We ran r2SCAN on the (10-13) facet of hexagonal Pa-Pt compound PaPt3 (space group P6_3/mmc, #194) and found that its workfunction is 4.53 eV.
When rhombohedral CdGaSbTe (space group R3m, #160) is calculated with HSE06+D3, the E_f is -0.28 eV/atom.
When the (201) surface of VMo5B4 (space group P4/m) is calculated with r2SCAN, the workfunction is 4.66 eV.
When tetragonal rhodium zinc silicide Rh4ZnSi2 (space group I4/mmm, #139) is calculated with phonons alone in r2SCAN, at 300 K, the r2SCAN electron mean free path at 300 K is 13.4 nm.
We ran r2SCAN on the (100) facet of monoclinic Na2GeSe3 (space group P2_1/c, #14) and found that its valence band maximum below the vacuum level is 4.82 eV.
We ran r2SCAN+rVV10 on monoclinic bismuth gallium sulfide BiGaS3 (space group P2_1/m, #11) and found that its volumetric mass density is 4.84 g/cc, its decomposition energy ΔE_d (compound minus competing phases) is 59 meV/atom and its crystal binding energy relative to isolated atoms is 3.54 eV/atom.
We ran r2SCAN+rVV10 on trigonal Se (space group P3121) and found that its average LO phonon energy is 17 meV and its total (electronic + ionic) dielectric constant used for polaron modeling is 11.6.
We ran r2SCAN on the (111) facet of orthorhombic Nb-Fe compound Nb8Fe (space group Fmmm, #69) (treated as non-magnetic) and found that its E_surf is 2.54 J/m2.
When orthorhombic nickel silicide NiSi (space group Pmmn, #59) is calculated with r2SCAN, the E_f is -0.41 eV/atom. When NiSi (Pnma) is measured, the formation enthalpy is -89.9 kJ/mol (298 K).
We ran HSE06, of the electrons alone, at long wavelengths on monoclinic magnesium vanadium oxide Mg2V2O7 (space group C2/c, #15) and found that its Δn is 0.064 and its refractive index is 1.772.
When tetragonal titanium tin oxide TiSn2O4 (space group P4_2/mbc, #135) is calculated with r2SCANh, the calculated E_g (direct) is 1.91 eV and the volumetric mass density is 5.42 g/cc. As measured, TiSn2O4 (P42/mbc) has an optical gap of 1.5 eV (roughly, the onset of the photovoltage, at an unstated temperature, by surface photovoltage spectroscopy, on a powder).
When monoclinic Ga4SiO8 (space group C2/m, #12) is calculated with HSE06, the magnetic moment is 0.00 μB per atom.
When hexagonal Ti10Ge3As3 (space group P-62m, #189) is calculated with r2SCAN, the volume is 15.9 Å³ per atom.
When tetragonal V-Al compound VAl2 (space group I4_1/amd, #141) is calculated with r2SCAN, the volumetric mass density is 4.04 g/cc, the crystal binding energy relative to isolated atoms is 4.20 eV/atom and the electronic DOS g(E_F) is 0.45 per eV per atom.
When tetragonal palladium thallium arsenide Pd5TlAs (space group P4/mmm, #123) is calculated with r2SCAN, the volumetric mass density is 11.66 g/cc, the decomposition energy ΔE_d (compound minus competing phases) is -56 meV/atom, the crystal binding energy relative to isolated atoms is 4.01 eV/atom and the electronic DOS g(E_F) is 0.15 per eV per atom.
We ran an index that was given by hand on rhombohedral Al4C3 (space group R-3m) (gap: HSE06, wavelength: 248, period: 100, width: 30, height: 150) (remark: with an index that was given by hand) and found that its wire-grid polarisation extinction ratio for 248 nm light is 42.0 dB, its wire-grid polarizer transmittance at 248 nm is 38 %, its n_film(248 nm) is 3.21 and its film extinction coefficient at 248 nm is 2.19.
When orthorhombic iridium hafnium silicide Ir2HfSi (space group Cmcm, #63) is calculated with r2SCAN, the magnetic moment is 0.00 μB per atom.
We ran HSE06 on cubic actinium gallium oxide AcGaO3 (space group Pm-3m, #221) and found that its calculated E_g (direct) is 5.13 eV, its calculated band gap with SOC is 4.97 eV, its volumetric mass density is 9.40 g/cc and its decomposition energy ΔE_d (compound minus competing phases) is -5 meV/atom.
When tetragonal ordered Cd0.5Zn0.5Se (space group P-4m2, #115) is calculated with r2SCAN+rVV10, the volumetric mass density is 5.52 g/cc, the decomposition energy ΔE_d (compound minus competing phases) is 14 meV/atom and the crystal binding energy relative to isolated atoms is 2.87 eV/atom.
When rhombohedral yttrium silver sulfide YAgS2 (space group R3m, #160) is calculated with HSE06+D3, the volume is 22.7 Å³ per atom.
We ran isotropic Eliashberg theory in PBEsol on cubic Sc-Ru-Al compound Sc4RuAl3 (space group Im-3m, #229) and found that its isotropic Eliashberg T_c is 11.0 K.
When Ba4Ir3O10 (space group Cmce) is calculated with r2SCAN, the rigidity modulus is 48 GPa and the modulus of elasticity in tension is 126 GPa.
When tetragonal MgIn2GeN4 (space group I-42m, #121) is calculated with HSE06, the E_f is -0.24 eV/atom.
We ran r2SCAN+rVV10 on orthorhombic cesium samarium manganese selenide CsSmMnSe3 (space group Cmcm, #63) (remark: 4f levels left out) and found that its calculated E_g is 2.02 eV.
When orthorhombic Cu2ZnGeTe2S2 (space group Fmm2, #42) is calculated with r2SCAN+rVV10, the volumetric mass density is 5.44 g/cc, the decomposition energy ΔE_d (compound minus competing phases) is 85 meV/atom and the crystal binding energy relative to isolated atoms is 3.47 eV/atom.
When Fe23C6 (space group Fm-3m) is calculated with r2SCAN, the E_f is 0.10 eV/atom.
When hexagonal sodium niobium selenide NaNbSe2 (space group P6_3/mmc, #194) is calculated with HSE06, the calculated E_g is 1.00 eV.
When triclinic Cu2ZnSiTe2S2 (space group P1, #1) (temperature: 300) is calculated with Boltzmann equation in r2SCAN, the average κ_L at 300 K (BTE, r2SCAN) is 5.83 W/(m K), the smallest principal value of the lattice thermal conductivity tensor at 300 K calculated with the r²SCAN functional is 5.56 W/(m K), the max/min LTC anisotropy at 300 K (DFT-r2SCAN + BTE) is 1.10, the average phonon linewidth-to-frequency ratio at 300 K from the Boltzmann transport equation with r2SCAN is 2.19 % and the off-diagonal share of the lattice thermal conductivity at 300 K from r2SCAN Boltzmann transport is 1.23 %.
We ran HSE06 on monoclinic copper manganese indium selenide CuMnInSe3 (space group Cm, #8) and found that its calculated E_g is 1.32 eV.
When kesterite AgCuZnSnSe4 is calculated with r2SCAN+rVV10, the rigidity modulus is 20 GPa and the modulus of elasticity in tension is 54 GPa.
We ran optB86b-vdW on RbOH·H2O (space group Cmc21) and found that its calculated E_g is 4.46 eV.
We ran HSE06 on orthorhombic LaInO3 and found that its lattice contribution to the thermal conductivity at 300 K, maximum over all directions (Boltzmann transport, HSE06) is 3.64 W/(m K).